When Al2Ga2AsP3 (Fmm2, #42) ([010] axis strained uniaxially by -1%) is calculated with GGA-PBE, the volume is 21.4 Å³/atom.
Experiment gives PdGe (Pnma) a volume of 15.75 Å³/atom (diffraction). We ran PET-MAD-S 1.6 (machine-learned potential) on palladium germanide (PdGe) (P6_3/mmc, #194) and found that its volume is 20.2 Å³/atom.
When Hf3ZrO8 (P-4m2) is calculated with SevenNet-0 (machine-learned potential), the volume is 11.4 Å³/atom.
When scheelite-type ReNaO4 (+3.6% biaxial strain parallel to (001)) is calculated with WC, the volume is 14.3 Å³/atom.
We ran GGA-PBE on PbSi2CGe2 (P3m1) and found that its volume is 19.2 Å³/atom.
When GeSi2N4 (R3m, #160) (at a pressure of 8 GPa) is calculated with GGA-PBEsol, the volume is 8.7 Å³/atom.
When hafnium zirconium oxide (HfZrO4) (Pmmn, #59) is calculated with PET-OMat-S (machine-learned potential), the volume is 11.4 Å³/atom.
When InAg3O2 (Pmma) is calculated with GGA-PBE, the volume is 20.0 Å³/atom.
When CuZr intermetallic (Cm, #8) is calculated with PET-OMAD-S (machine-learned potential), the volume is 16.9 Å³/atom.
We ran PET-OMat-S (machine-learned potential) on Si7C3Ge4 (R3m, #160) (-1% biaxial strain parallel to (0001)) and found that its volume is 16.1 Å³/atom.
Measurements on unstrained Co2Sr3O5Cl2 (I4/mmm) find a volume of 15.06 Å³/atom (diffraction). When Ruddlesden–Popper Co2Sr3O5Cl2 ([110] axis strained uniaxially by -1.5%) is calculated with PBE+D3(BJ), the volume is 14.7 Å³/atom.
When niobium titanium carbide (NbTi3C4) (R-3m, #166) (-1% biaxial strain parallel to (0001)) is calculated with GFN1-xTB (tight binding), the volume is 9.3 Å³/atom.
When Nb2CAs MAX phase (+0.75% biaxial strain parallel to (0001)) is calculated with r2SCAN meta-GGA, the volume is 14.5 Å³/atom.
We ran GGA-PBE on ZrHfGeSiO8 (I-4, #82) ([100] axis strained uniaxially by +1.5%) and found that its volume is 10.4 Å³/atom.
When SiSn (P3m1, #156) is calculated with SevenNet-0 (machine-learned potential), the volume is 27.2 Å³/atom.
When strontium zirconium titanium oxide (Sr2ZrTiO6) (Fm-3m, #225) ([111] axis strained uniaxially by +2%) is calculated with rigid-ion Morse (force field), the volume is 13.3 Å³/atom.
When Cd2AsCl (R-3m, #166) (at a pressure of 4 GPa) is calculated with GGA-PBE, the volume is 22.8 Å³/atom.
We ran DFT-LDA on TiW3 (P2/m) (+0.75% uniaxial strain along [001]) and found that its volume is 15.2 Å³/atom.
When hafnium zirconium carbide (HfZr3C4) (Pm-3m, #221) ([111] axis strained uniaxially by -1%) is calculated with SevenNet-0 (machine-learned potential), the volume is 13.0 Å³/atom.
We ran AM05 on titanium tin oxide (TiSnO4) (Cmmm, #65) and found that its volume is 11.3 Å³/atom.
We ran r2SCAN meta-GGA on TiLi2Al (Fm-3m) and found that its volume is 14.7 Å³/atom.
We ran EAM (force field) on Zr6Au2Cu intermetallic (C2/m, #12) (remark: doubtful: it relaxed to a cell whose proportions differ from the given one's by over 8%) and found that its volume is 21.2 Å³/atom.
We ran PET-OMat-S+D3(BJ) (machine-learned potential) on BiSbTe3 (R3m) (at 4.5 GPa) and found that its volume is 29.7 Å³/atom.
When tin silicide (SnSi7) (Pm, #6) is calculated with GGA-PBE, the volume is 22.1 Å³/atom.
We ran PET-MAD-S 1.6 (machine-learned potential) on NbK6AsSe8 (R3, #146) and found that its volume is 32.1 Å³/atom.
When Hg2RbAsSe (I-4m2, #119) is calculated with BLYP, the volume is 38.9 Å³/atom.
Experiment gives unstrained SiC (P63mc) a volume of 10.34 Å³/atom (diffraction). We ran MEAM (force field) on 2H-SiC (P6_3mc, #186) (+2% biaxial strain parallel to (11-20)) and found that its volume is 10.7 Å³/atom.
We ran PBEsol+D3(BJ) on magnesium thallium arsenide (MgTl2As2) (R-3m, #166) and found that its volume is 24.8 Å³/atom.
When ScGaN2 (P4/mmm) (+3% biaxial strain in the (001) plane) is calculated with PET-OMat-S (machine-learned potential), the volume is 11.2 Å³/atom.
We ran GGA-PBE on TiHfGeSi3 (C2, #5) (-0.8% biaxial strain parallel to (010)) and found that its volume is 15.5 Å³/atom.
Measurements on ScN (Fm-3m) find a volume of 11.46 Å³/atom (diffraction). When rock-salt ScN (Fm-3m, #225) is calculated with r2SCAN meta-GGA, the volume is 11.5 Å³/atom.
When SnSi3C2Ge2 (Pmm2, #25) (+3% biaxial strain parallel to (001)) is calculated with MACE-MPA-0 (machine-learned potential) (remark: doubtful: it relaxed to a cell whose proportions differ from the given one's by over 8%), the volume is 17.1 Å³/atom.